Crystal & Symmetry & Case & Functional & Remark & Result & measured \\
\hline
orthorhombic InGa2AsPSb & Pmn2_1, No. 31 & superlattice, 2/2 stacking & DFT (PBEsol) & - & atomic volume 25.3 Å^3/atom & - \\
hexagonal Co10CuPd & P-6m2, No. 187 & superlattice, 2/2 stacking & DFT (PBEsol) & - & density ρ 9.684 g/cm³; mean nearest-neighbor separation 2.425 Å; unit cell dimension a 2.497 Å; unit-cell parameter c 48.23 Å; average nearest-neighbor distance around Cu (CN = 12) 2.510 Å; average nearest-neighbor distance around Pd (CN = 12) 2.566 Å & - \\
Ce2Au2SiGe & P3m1 & 1 + 1 superlattice & TM & doubtful: it includes the strain energy of another functional's geometry & enthalpy of formation -0.74 eV per atom & - \\
TiW & Pm-3m & - & TM & - & enthalpy of formation 0.11 eV per atom & - \\
tetragonal Ba2ZrNbO6 & P4/mmm, No. 123 & superlattice, 1/1 stacking & SCAN+rVV10 & - & mean density of states in a window of roughly ±0.4 eV centred on EF 0.243 states/eV per atom & - \\
tetragonal FeNiZn4Ag2 & P4/mmm, No. 123 & - & SOGGA & - & net spin moment 0.27 Bohr magnetons per atom & - \\
Cd2ScN & R-3m & - & PET-MAD-S 1.6 (machine-learned potential) & - & c44 41.62 GPa; frequency of the highest optical mode at Γ in the computed cell 353.7 1/cm; Hill-averaged Poisson ratio 0.322; speed of sound (longitudinal, polycrystalline) 4.430 km s⁻¹; isotropic aggregate VS 2.271 km s⁻¹; ΘD (elastic) 288.0 K & - \\
orthorhombic LuScMn2Ru2Ge4 & C222, No. 21 & - & r2SCAN meta-GGA & - & mean density of states in a window of roughly ±0.4 eV centred on EF 0.398 states/eV per atom; spin polarization ratio near the Fermi energy 6.27 %; maximum local spin moment 3.314 μ_B & - \\
SiP & - & sheet, two layers, parallel, P over Si & r2SCAN meta-GGA & - & valence band maximum below the vacuum level 5.76 eV & - \\
hexagonal NaBC & P6_3/mmc, No. 194 & - & r2SCAN meta-GGA & - & enthalpy of formation -0.17 eV per atom & - \\
AgAu & P4/nmm & 4 + 4 superlattice & DFT-LDA & - & mean density of states in a window of roughly ±0.4 eV centred on EF 0.264 states/eV per atom & - \\
orthorhombic Co6Al5Ge & Cmmm, No. 65 & - & v2-sregTM & - & net spin moment 0.16 Bohr magnetons per atom & - \\
LaCuAuGe2 & I-4m2 & - & WC & doubtful: it includes the strain energy of another functional's geometry & enthalpy of formation -0.62 eV per atom & - \\
NbVC2 & Pmmn & 2 + 2 superlattice & DFT (PBEsol) & - & bulk modulus 317 GPa & - \\
hexagonal LaCo & P6_3/mmc, No. 194 & - & HSE06 hybrid DFT & doubtful: it includes the strain energy of another functional's geometry & enthalpy of formation -0.10 eV per atom & - \\
tetragonal CrRu3Zn2 & P4/mmm, No. 123 & - & DFT (PBEsol) & - & spin polarization ratio near the Fermi energy 16.04 % & - \\
trigonal Ir2Pb3 & P-3m1, No. 164 & - & HSE06 hybrid DFT & doubtful: it relaxed to a cell whose proportions differ from the given one's by over 8% & enthalpy of formation 0.24 eV per atom & - \\
rhombohedral Ir3Rh3Sn2 & R-3m, No. 166 & superlattice, 2/2 stacking & DFT (PBEsol) & - & enthalpy of formation -0.10 eV per atom & - \\
orthorhombic HfZrIr3Ni3 & Pmmm, No. 47 & superlattice, 2/2 stacking & DFT (PBEsol) & - & atomic volume 14.0 Å^3/atom & - \\
orthorhombic Al2SeS & Cmme, No. 67 & superlattice, 2/2 stacking & DFT (PBEsol) & - & calculated energy gap 0.27 eV & - \\
cubic Co2GaGe & Fm-3m, No. 225 & - & r2SCAN meta-GGA & doubtful: it includes the strain energy of another functional's geometry & enthalpy of formation -0.10 eV per atom & - \\
tetragonal Ir2CoNi & I-4m2, No. 119 & - & r2SCAN meta-GGA & - & enthalpy of formation 0.08 eV per atom & - \\
tetragonal MnCo2Sn & P4/mmm, No. 123 & - & BLYP & - & net spin moment 1.25 Bohr magnetons per atom & MnCo2Sn (L21): saturation moment per atom = 1.27 μB (spontaneous magnetisation at 4.2 or 5 K) \\
triclinic Ag2Au2SnGeO4 & P-1, No. 2 & superlattice, 2/2 stacking & r2SCAN meta-GGA & - & atomic volume 16.6 Å^3/atom & - \\
cubic Sc3ZnN & Pm-3m, No. 221 & - & r2SCAN meta-GGA & - & enthalpy of formation -1.12 eV per atom & - \\
tetragonal BaSr2Mg & P4mm, No. 99 & - & MACE-MPA-0 (machine-learned potential) & - & c44 12.52 GPa; frequency of the highest optical mode at Γ in the computed cell 150.8 1/cm; Hill-averaged Poisson ratio 0.232; speed of sound (longitudinal, polycrystalline) 3.051 km s⁻¹; isotropic aggregate VS 1.802 km s⁻¹; ΘD (elastic) 163.7 K & - \\
Mn2SSe2 & - & two-dimensional structure, bilayer, parallel stacking, Se over Se & r2SCAN+rVV10 & - & unit cell dimension a 3.561 Å; mean nearest-neighbor separation 2.504 Å; out-of-plane distance between the outermost atoms 15.40 Å; centre-to-centre interlayer spacing 9.496 Å & - \\
rhombohedral SrZrN2 & R-3m, No. 166 & - & r2SCAN meta-GGA & - & average electron effective mass 0.27 m_0 & - \\
tetragonal CsNaZn2AsP & P4mm, No. 99 & superlattice, 1/1 stacking & HSE06 hybrid DFT & - & atomic volume 25.7 Å^3/atom & - \\
HfCo4Zn & F-43m & - & DFT (PBEsol) & doubtful & net spin moment 0.46 Bohr magnetons per atom & - \\
M'-YTaO4 & - & - & CAM-B3LYP & - & calculated energy gap 8.95 eV & band gap = 5.1 eV (powder, absorption edge and luminescence excitation) \\
VFe & Pm-3m & - & TM & - & mean density of states in a window of roughly ±0.4 eV centred on EF 1.154 states/eV per atom; spin polarization ratio near the Fermi energy 53.98 %; maximum local spin moment 1.081 μ_B & ordered moment = 0.91 μB (for Fe, ordered alloy, average Fe moment) \\